Within DFT-r2SCAN, BaZr<sub>4</sub>S<sub>8</sub> (R-3m, no. 166) is found to have a reflectance difference between polarizations at 633 nm of 3 points, a ⟨ε<sub>2</sub>^inter⟩ (λ = 800–2500 nm) of 0.5, a mean absorption cross section per unit volume of a small sphere in water at wavelengths from 700 to 1350 nm of 13.2 μm² per μm³ and a mean absorption cross section per unit volume of a small sphere in water at wavelengths from 400 to 700 nm of 7.7 μm² per μm³.
Within DFT-r2SCAN, the (0001) surface plane of CaSc<sub>3</sub>Ni<sub>8</sub> (R3m, no. 160) (spin polarisation off) is found to have a specific surface energy of 1.51 J m⁻².
Within DFT-r2SCAN, the (01-17) surface of Ta3C2 (P-3m1) is found to have a specific surface energy of 2.32 J m⁻².
Ca<sub>3</sub>MoO<sub>6</sub> (P2<sub>1</sub>/c, no. 14) was studied in DFT-r2SCAN, where its heat of formation equals -2.93 eV/atom.
La<sub>2</sub>Zr<sub>2</sub>O<sub>5</sub>S<sub>2</sub> (I4/mmm, no. 139) was studied in DFT-r2SCAN, where its V/N equals 18.0 Å³ per atom.
Within HSE06 with spin-orbit coupling, on the junction's k-mesh, RbCu<sub>5</sub>Se<sub>3</sub> (Pmma, no. 51) is found to have a calculated bandgap of the junction crystal including SOC of 0.82 eV.
Within r2SCAN+U, the (10-10) surface plane of Mg<sub>2</sub>Sn<sub>3</sub>O<sub>8</sub> (P6<sub>3</sub>mc, no. 186) is found to have a specific surface energy of 1.46 J m⁻².
tin diselenide (R-3m, no. 166) was studied in a thermal average over PBEsol's bands (fitted to HSE06's), where its conduction-band conductivity mass m*<sub>σ</sub> based on HSE06 band energies equals 0.333 m_0.
Within Boltzmann equation in PET-OMat, on a structure that the potential relaxed and DFT didn't, MgMn<sub>3</sub>Cr<sub>8</sub>O<sub>16</sub> (P-4m2, no. 115) (temperature: 300) (remark: without scattering by spins) is found to have a direction-averaged lattice thermal conductivity at 300 K from the phonon BTE with a machine-learning interatomic potential of 31.09 W/m·K, a κ<sub>ph</sub> at 300 K along the most thermally conductive direction, from the BTE using a machine learning potential (MLP) of 31.51 W/m·K, a lowest directional lattice thermal conductivity at 300 K from the Boltzmann transport equation with a machine-learning interatomic potential of 30.24 W/m·K, a ratio of maximum to minimum directional lattice thermal conductivity at 300 K from the Boltzmann transport equation with a machine learning interatomic potential of 1.04, an orientation-averaged phonon thermal conductivity at 300 K excluding phonon-isotope scattering (BTE with MLIP force constants) of 31.36 W/m·K and a lattice thermal conductivity along the a axis at 300 K from the Boltzmann transport equation with a machine learning interatomic potential of 31.51 W/m·K.
Within DFT-r2SCAN, Nd<sub>2</sub>Er<sub>3</sub>Te<sub>6</sub> (C2/m, no. 12) is found to have an intrinsic resistivity at 300 K of 41.1 uOhm cm.
zirconium sulfate (Pnma, no. 62) (pH: 7) was studied in a Pourbaix diagram (r2SCAN, with tabulated energies of ions and oxides), where its aqueous decomposition free energy ΔG<sub>pbx</sub> at 1.23 V and pH 7 equals 0.24 eV/atom, its mole fraction of constituent elements other than O and H leached or evolved as gas at 1.23 V, pH 7 equals 67 % and its V(O-containing solid products)/V(parent) at pH 7, E = 1.23 V equals 0.3.
Ca<sub>4</sub>Pd<sub>3</sub> (I-43d, no. 220) (spin polarisation off) was studied in DFT-r2SCAN, where its density ρ equals 4.62 g cm⁻³, its cohesive energy equals 3.52 eV/atom and its N(E<sub>F</sub>) equals 0.312 per eV per atom.
barium azide (P2<sub>1</sub>/m, no. 11) was studied in r2SCAN with independent particles and HSE06's gap, where absorption reaches 1 per μm (remark: 0.35 eV above the gap), where its photon energy at α = 1 × 10⁴ cm⁻¹ equals 5.46 eV.
InSe<sub>3</sub> (P1, no. 1) was studied in DD-RSH-CAM with spin-orbit coupling, where its calculated E<sub>g</sub>^dir − E<sub>g</sub> (DD-RSH-CAM) equals 0.06 eV.
Within r2SCAN+rVV10, LaCu<sub>2</sub>In<sub>2</sub> (P2<sub>1</sub>/m, no. 11) (spin polarisation off) is found to have a density ρ of 7.76 g cm⁻³, a cohesive energy of 3.93 eV/atom and a N(E<sub>F</sub>) of 0.63 per eV per atom.
Within Boltzmann equation in the hybrid HSE06, Sr5P8 (C2/m) (temperature: 600) is found to have a mean phonon thermal conductivity at 600 K from Boltzmann transport with the HSE06 hybrid functional of 1.09 W/m·K, a κ<sub>L</sub> along the lowest-κ direction at 600 K (HSE06, BTE) of 1.04 W/m·K, a HSE06 Boltzmann-transport lattice thermal conductivity anisotropy (highest/lowest direction) at 600 K of 1.13, a mode-averaged relative phonon linewidth ⟨Γ/ω⟩ (HSE06 + BTE, 600 K) of 4.73 % and a proportion of lattice thermal conductivity due to interband phonon tunnelling at 600 K (Boltzmann transport, HSE06) of 17.63 %.
Within DFT-r2SCAN, Ti<sub>4</sub>N<sub>5</sub> (I4/m, no. 87) is found to have a r2SCAN square-wire resistivity ρ (w = 8 nm, T = 300 K, any SOC correction included) of 79.7 uOhm cm, a r2SCAN Drude scattering time τ of electrons at 300 K, including any SOC correction of 5.1 fs, a phonon-limited resistivity at 77 K from the Ziman formula (r2SCAN, including any spin-orbit correction) of 10.18 uOhm cm, an ω<sub>p</sub> (r2SCAN + SOC correction, if any) of 3.56 eV, a relative temperature coefficient of the electron-phonon resistivity, d(ln ρ)/dT, at 300 K of 0.408 % per K and a resistivity anisotropy ρ<sub>max</sub>/ρ<sub>min</sub> (r2SCAN, with any spin-orbit correction) of 1.33.
Within r2SCAN+rVV10, BaGa (R-3m, no. 166) is found to have a shear modulus G of 10 GPa and an elastic modulus of 25 GPa.
Within DFT-r2SCAN, lithium aluminum disulfide (I-42d, no. 122) is found to have a bulk modulus of 49 GPa.
Within DFT-r2SCAN, La<sub>6</sub>Al<sub>11</sub>NbO<sub>28</sub> (C2, no. 5) is found to have a heat of formation of -3.45 eV/atom.
Within DFT-r2SCAN, ordered K<sub>1.5</sub>Na<sub>0.5</sub>RuO<sub>4</sub> (C2/c, no. 15) is found to have a shear modulus G of 17 GPa and an elastic modulus of 44 GPa.
The (11-26) surface plane of Sc<sub>2</sub>ZrCo<sub>9</sub> (R-3m, no. 166) was studied in DFT-r2SCAN, where its specific surface energy equals 2.16 J m⁻².
Cr<sub>2</sub>Mn<sub>3</sub>Ga (P-3m1, no. 164) was studied in DFT-r2SCAN, where its CIELAB a* − b* equals 13.3.
ordered BeTe<sub>0.5</sub>Se<sub>0.5</sub> (I-42d, no. 122) was studied in G₀W₀@r2SCAN, with spin-orbit coupling where it matters, at 300 K, where its DOS mass of holes m<sub>dh</sub> from G0W0 quasiparticle bands equals 0.54 m_0.